First-principles data

formula & space group & system & theory & remark & result & experiment \\
\hline
Co4N & Pm-3m, #221 & -2% uniaxial strain parallel to [111] & r2SCAN+SOC & - & density of states within about 0.2 eV of the Fermi level 0.898 states/eV per atom; largest spin moment on one atom 2.081 μB; largest orbital moment on one atom, in size 0.084 μB & Co4N (Pm-3m): ordered moment = 1.48 μB (film, for Co, 300 K, XMCD) \\
CaLiAuAl & Cmc2_1, #36 & - & HSEsol & - & density of states within about 0.2 eV of the Fermi level 0.348 states/eV per atom & - \\
Cu3GeS4 & I-42m, #121 & - & rev-vdW-DF2 & - & density of states within about 0.2 eV of the Fermi level 0.579 states/eV per atom & - \\
Nb2Cu & I4/mcm, #140 & - & LDA (VWN) & - & density of states within about 0.2 eV of the Fermi level 0.914 states/eV per atom & - \\
Hf4RhCu & P4/mmm, #123 & in the Hf4RhAu lattice & r2SCAN+SOC & - & density of states within about 0.2 eV of the Fermi level 0.578 states/eV per atom & - \\
RuIr2CuAl4 & P4mm, #99 & - & vdW-DF-C09 & - & density of states within about 0.2 eV of the Fermi level 0.235 states/eV per atom & - \\
Mo3TiC2Ge2 & P3m1 & on the lattice of Nb3TiC2Ge2 & vdW-DF2 & doubtful & density of states within about 0.2 eV of the Fermi level 0.545 states/eV per atom & - \\
ZrIn6 & Fm-3m, #225 & - & r2SCAN+D3(BJ)-ATM & - & density of states within about 0.2 eV of the Fermi level 0.493 states/eV per atom & - \\
Ga3GeSe2 & Immm & - & r2SCAN-L & - & density of states within about 0.2 eV of the Fermi level 0.235 states/eV per atom & - \\
YCu3P & I4mm & - & r²SCAN & - & density of states within about 0.2 eV of the Fermi level 0.345 states/eV per atom; shear modulus (Hill average) 49.98 GPa; Young's modulus (Hill average) 132.2 GPa; elastic constant C11 200.6 GPa; elastic constant C12 65.98 GPa; elastic constant C13 105.1 GPa & - \\
AgSn2 & Fm-3m, #225 & ε_biax = -1.6% in the (111) plane & r²SCAN & - & density of states within about 0.2 eV of the Fermi level 0.429 states/eV per atom; mean in-plane stress, positive in tension 1.171 GPa & - \\
Mo2Co3Ag & P-6m2, #187 & - & r2SCAN-L & - & density of states within about 0.2 eV of the Fermi level 0.963 states/eV per atom; spin polarisation near the Fermi level -22.47 %; largest spin moment on one atom 1.345 μB & - \\
HfCuGe & P6_3/mmc, #194 & - & mBEEF & - & density of states within about 0.2 eV of the Fermi level 0.313 states/eV per atom & - \\
LaIrPt & P-6m2, #187 & - & r²SCAN & - & density of states within about 0.2 eV of the Fermi level 0.340 states/eV per atom; mean Fermi velocity 2.131 10⁵ m/s; Drude plasma energy (mean over directions) 1.509 eV; Drude plasma energy (in the basal plane) 1.458 eV; Drude plasma energy (along c) 1.606 eV; resistivity times mean free path, ρλ (mean over directions) 73.80 10⁻¹⁶ Ω m² & - \\
RhPt2Zn4 & I4/mmm, #139 & - & AM05 & doubtful & density of states within about 0.2 eV of the Fermi level 0.316 states/eV per atom & - \\
Sc3GeTe2 & P-3m1, #164 & - & WC & - & density of states within about 0.2 eV of the Fermi level 0.423 states/eV per atom & - \\